First-principles data

When the In-Ga compound In2Ga [Cmcm, no. 63] is calculated with DFT (LDA), the atomic volume is 22.4 A^3/atom.
When indium gallium tungsten oxide (In3Ga3WO12) [R3, no. 146] is calculated with r2SCAN+rVV10, the computed VBM–CBM gap is 2.79 eV.
When TiO2 [P6422] is calculated with DFT-PBEsol (remark: without LO-TO splitting), the highest phonon wavenumber at q = 0 (without LO–TO splitting) is 975 cm⁻¹. Measurements on TiO2 (rutile, P42/mnm) find a highest zone-centre phonon of 826 cm⁻¹ (single crystal, B2g mode).
When NaCd [Pmmn] (+2.4% uniaxial strain along [100]) is calculated with DFT (r2SCAN), the density of states within about 0.2 eV of the Fermi energy is 0.380 states/eV per atom.
We ran hybrid DFT (HSE06) on zinc-blende CdO and found that its computed VBM–CBM gap is 0.98 eV. When CdO (phase not stated) is measured, the band gap is 0.84 eV (low-temperature data where available).
When calcium silicide (CaSi2) [P-3m1, no. 164] (on the lattice of BaSi2) is calculated with DFT-PBE (remark: doubtful: differences from other cells or methods may come from unequal k-meshes, smearings or other settings), the minimum optical phonon frequency ω_min at the Γ point (imaginary modes negative) is 111.0 cm⁻¹.
When scandium fluoride (ScF3) [R-3c, no. 167] is calculated with PET-OMat-S (machine-learned potential), the atomic volume is 16.8 A^3/atom. As measured, ScF3 (Pm-3m) has a volume of 16.15 Å³/atom (300 K, diffraction).
When CoNiGeSi [Pmc21] (-4.5% uniaxial strain along [100]) is calculated with DFT-PBEsol, the density of states within about 0.2 eV of the Fermi energy is 0.369 states/eV per atom, the strain energy is 4.621 meV/atom and the longitudinal stress in uniaxial tension (+) or compression (−) is -2.446 GPa.
We ran rigid-ion Morse (force field) on diopside (CaMgO6Si2) [C2/c, no. 15] (-1.5% uniaxial strain along [010]) and found that its strain energy is 1.058 meV/atom and its longitudinal stress in uniaxial tension (+) or compression (−) is -2.011 GPa.
We ran WC on ordered AgGa0.5Al1.5 [Pmmm, no. 47] (at 3 GPa) and found that its computed VBM–CBM gap is 0.00 eV.
When ordered Sn0.5Si0.5O2 [Pc, no. 7] is calculated with GW (G0W0@PBEsol), the computed VBM–CBM gap is 5.15 eV.
We ran DFT (LDA) on Cd2ZnSeTe2 [Imm2] (+3% biaxial strain in the (100) plane, other dimensions held) and found that its strain energy is 18.38 meV/atom and its mean in-plane normal stress in the tension-positive convention is 3.129 GPa.